Pb2SnTiO6 (Pmm2); GGA-PBEsol; E_form -1.93 eV atom⁻¹
Ge1 O2 Sn1 (P4mm, tetragonal); rev-vdW-DF2; a-axis length 3.724 Å; c-axis lattice parameter 4.619 Å; density 5.790 g/cm^3; ⟨dNN⟩ 2.136 Å
Pb1 S2 Se2 Sn3, ultrathin sheet, biaxially strained in plane by +4.5%; PET-OMat-S (machine-learned potential); elastic strain energy 22.72 meV per atom; average in-plane stress (tensile positive) 1.473 N/m
Ge1 Hf2 O8 Zr1 (Cm, monoclinic), in the unit cell of Hf2TiGeO8; PBEsol+U; calculated band-gap energy 3.89 eV
hcp Au (P63/mmc, hexagonal); EAM (force field); incompressibility 166 GPa [measured: Au (fcc, Fm-3m): bulk modulus 173 GPa (293 K, adiabatic, from elastic moduli)]
Si1 Zr1 (Fm-3m, cubic), in the unit cell of ZrAs; PW91 (remark: without LO-TO splitting); highest-frequency Γ mode without LO–TO splitting 320 1/cm
clausthalite (PbSe), (110)-plane biaxial strain: -0.8%; GGA-PBEsol; elastic strain energy 1.368 meV per atom; mean in-plane stress (negative in compression) -0.836 GPa
L10 FePd, spin-polarized, FM; GGA-PBE; net spin moment 1.65 μB per atom [measured: FePd (alloy, Fm-3m): saturation moment per atom 1.685 μB (magnetic induction)]
Bi1 Nb1 O8 Sr4 (C2/m, monoclinic); GGA-PBE (remark: doubtful); electron band mass 2.53 mₑ
FeSi (P63/mmc), started as wurtzite; MACE-MPA-0 (machine-learned potential); total energy with respect to the P213 structure 729.4 meV per atom
4H-SiC (P63mc, hexagonal); GFN1-xTB (tight binding); electron band mass 0.54 mₑ [measured: electron mass 0.36 m_e (4H, 300 K)]
Al1 Co2 Ga1 (P4/mmm, tetragonal), +3% [110] uniaxial strain; GGA-PBEsol; a-axis length 2.877 Å; c-axis lattice parameter 5.570 Å; density 7.732 g/cm^3; ⟨dNN⟩ 2.438 Å; min. Ga–1NN distance 2.436 Å; maximum first-shell bond length around gallium 2.487 Å
Sc3InN4 (R-3m); GGA-PBEsol; Hill-averaged shear modulus GH 133.7 GPa; Young's modulus (Voigt–Reuss–Hill average) 329.5 GPa; C11 411.0 GPa; C12 110.7 GPa; C13 101.2 GPa
TiVO4 (Cmmm), -3% uniaxial strain along [010]; GGA-PBE; V/N 10.2 Å3/atom
Bi2 Ge1 Te4, ultrathin sheet; SCAN; electron band mass 0.09 mₑ
RuPdNi2Ge4 (Pm), +0.5% biaxial strain in the (001) plane; GGA-PBEsol; V/N 14.3 Å3/atom